Ga$_2$Sr$_2$O$_5$ (#61) / r2SCANh / calculated smallest valence-to-conduction band separation at the same k-point 4.66 eV / calculated electronic band gap E$_g$ with SOC included 4.66 eV / D$_{calc}$ 5.11 g/cm^3 / energy relative to competing phases -1 meV/atom
RhScSrS$_4$ (#62) / r²SCAN / calculated smallest valence-to-conduction band separation at the same k-point 0.97 eV
Tc$_2$BiKO$_6$ (#146) / HSE / calculated smallest valence-to-conduction band separation at the same k-point 2.68 eV
Al$_2$NiSiO$_6$ (#146) / HSE / calculated smallest valence-to-conduction band separation at the same k-point 6.26 eV / D$_{calc}$ 4.64 g/cm^3 / energy relative to competing phases 115 meV/atom
beta-Ga$_2$O$_3$, spin-unpolarized / r²SCAN / calculated smallest valence-to-conduction band separation at the same k-point 3.05 eV [observed: Ga2O3 (β, C2/m): smallest direct gap = 4.9 eV (ARPES)]
GeAs$_2$S$_5$ (#9), spin-unpolarized / r2SCAN+rVV10 / calculated smallest valence-to-conduction band separation at the same k-point 1.94 eV
InGa3O6 (Cm) / r²SCAN / calculated smallest valence-to-conduction band separation at the same k-point 2.65 eV [observed: In0.5Ga1.5O3 (alloy, monoclinic beta-Ga2O3 type (dominant), C2/m): band gap = 4.55 eV (film)]
rhombohedral Cr$_2$S$_3$ / HSE / calculated smallest valence-to-conduction band separation at the same k-point 1.40 eV [observed: band gap = 0.98 eV (powder, UV-Vis absorption)]
Al$_3$ScN$_4$ (#8) / HSE / calculated smallest valence-to-conduction band separation at the same k-point 5.09 eV
Be$_4$CaCN$_2$ (#38) / HSE / calculated smallest valence-to-conduction band separation at the same k-point 2.38 eV
AsSe$_2$ (#4) / HSE / calculated smallest valence-to-conduction band separation at the same k-point 1.44 eV
CuSiO$_3$ (#61) / r2SCAN+U+rVV10 / calculated smallest valence-to-conduction band separation at the same k-point 2.04 eV [observed: CuSiO3 (dehydrated dioptase, R-3): band gap = 3.52 eV (powder, 300 K, UV-VIS reflectance)]
Tc$_2$LaLiO$_6$ (#146) / HSE / calculated smallest valence-to-conduction band separation at the same k-point 2.70 eV / D$_{calc}$ 6.27 g/cm^3 / energy relative to competing phases 48 meV/atom
Mo$_6$SrSe$_5$S (#6) / HSE / calculated smallest valence-to-conduction band separation at the same k-point 0.15 eV
Sr8Se5S2 (I4/mmm) / r2SCANh / calculated smallest valence-to-conduction band separation at the same k-point 1.35 eV / calculated electronic band gap E$_g$ with SOC included 0.86 eV / D$_{calc}$ 4.04 g/cm^3 / energy relative to competing phases 38 meV/atom
FeBiO$_4$ (#109) / HSE / calculated smallest valence-to-conduction band separation at the same k-point 1.07 eV
NiCu$_2$N$_2$F$_4$ (#10) / HSE / calculated smallest valence-to-conduction band separation at the same k-point 3.36 eV
Ga$_2$ScN$_3$ (#44) / r²SCAN / calculated smallest valence-to-conduction band separation at the same k-point 1.34 eV
Li$_2$PoS$_3$ (#15) / r2SCANh / calculated smallest valence-to-conduction band separation at the same k-point 2.56 eV / D$_{calc}$ 4.43 g/cm^3 / energy relative to competing phases -48 meV/atom
ZrScSrN$_3$ (#13) / r²SCAN / calculated smallest valence-to-conduction band separation at the same k-point 0.73 eV
Bi$_2$O$_3$ (#155) / HSE / calculated smallest valence-to-conduction band separation at the same k-point 3.76 eV [observed: Bi2O3 (β, tetragonal, P-421c): band gap = 2.58 eV]
In$_2$ZnGeN$_4$ (#82) / r²SCAN / calculated smallest valence-to-conduction band separation at the same k-point 0.68 eV
BaTlF$_5$ (#15) / HSE / calculated smallest valence-to-conduction band separation at the same k-point 5.02 eV
ZnSr$_2$GeS$_5$ (#14) / r²SCAN / calculated smallest valence-to-conduction band separation at the same k-point 2.75 eV
KScTe2 (R-3m) / HSE / calculated smallest valence-to-conduction band separation at the same k-point 2.24 eV / calculated electronic band gap E$_g$ with SOC included 1.23 eV
Cr2SnO5 (P21/c) / r2SCAN+U+rVV10 / calculated smallest valence-to-conduction band separation at the same k-point 1.93 eV
MgB$_2$O$_4$ (#97) / HSE / calculated smallest valence-to-conduction band separation at the same k-point 7.78 eV
NbCd$_2$Cs$_3$S$_6$ (#15) / r2SCAN+rVV10 / calculated smallest valence-to-conduction band separation at the same k-point 1.95 eV
MgCdZnO3 (P3m1) / r²SCAN / calculated smallest valence-to-conduction band separation at the same k-point 1.73 eV
Ag$_3$KSe$_2$ (#12) / HSE / calculated smallest valence-to-conduction band separation at the same k-point 0.85 eV / calculated electronic band gap E$_g$ with SOC included 0.73 eV [observed: optical gap = 1.0 eV (roughly, an indirect gap, at an unstated temperature, by UV–vis spectroscopy)]
SbI$_2$Cl (#4) / HSE / calculated smallest valence-to-conduction band separation at the same k-point 2.74 eV
TaSr$_3$O$_5$ (#4) / r²SCAN / calculated smallest valence-to-conduction band separation at the same k-point 2.24 eV